How well do first-principles methods describe CeAu2In (Fm-3m)?

Lattice constant a. Calculations give 7 Å with GGA-PBEsol. Experiment gives 7.09 Å (diffraction).

Volume. Calculations give 22.91 Å³/atom with optPBE-vdW, 21.36 Å³/atom with AM05, 21.44 Å³/atom with GGA-PBEsol, 22.55 Å³/atom with PET-OMat-S (machine-learned potential), 22.7 Å³/atom with SevenNet-0 (machine-learned potential) and 22.55 Å³/atom with r²SCAN. In the lab it is 22.28 Å³/atom (diffraction).